Crystal	Space group	Case	Method	Remark	Result	experimental value
PtPdSi2	Pmn21	+2.25% shear strain between [001] and [100]	RPBE	-	N(E) within ~0.2 eV of E_F 0.234 states/eV per atom	-
V4CN3	Pm-3m	at 7.5 GPa	revPBE	-	N(E) within ~0.2 eV of E_F 0.753 states/eV per atom	-
FeI2	P4/mmm	on the lattice of CuI2	LDA	-	N(E) within ~0.2 eV of E_F 1.561 states/eV per atom; average electron speed at the Fermi level 2.143 10⁵ m/s; spin polarization around the Fermi energy -84.57 %; largest local magnetic moment (spin contribution) 2.823 μ_B	unstrained FeI2 (P-3m1): ordered moment 3.7 μB (for Fe)
rock salt TiN	-	-	LDA	-	N(E) within ~0.2 eV of E_F 0.396 states/eV per atom; average electron speed at the Fermi level 7.389 10⁵ m/s; G_H 211.8 GPa; Young's modulus (Voigt–Reuss–Hill average) 521.7 GPa; C11 695.7 GPa; C12 138.4 GPa	shear modulus 192 GPa (cubic), Young's modulus 450 GPa (298 K), C11 625 GPa (cubic), C12 171 GPa (cubic)
Mn2Co4GeSb	R-3m	-3% biaxial strain in the (0001) plane	PBEsol	-	N(E) within ~0.2 eV of E_F 0.669 states/eV per atom; spin polarization around the Fermi energy -24.46 %; largest local magnetic moment (spin contribution) 2.964 μ_B	-
ordered Ta1.5Nb1.5Sn	R32	-	PBE	-	N(E) within ~0.2 eV of E_F 1.303 states/eV per atom	-
TiFeO3	R3c	+0.75% biaxial strain in the (0001) plane	LDA	doubtful	N(E) within ~0.2 eV of E_F 0.412 states/eV per atom; spin polarization around the Fermi energy -100 %	-
Cd2AgAl	F-43m	-	AM05	-	N(E) within ~0.2 eV of E_F 0.399 states/eV per atom	-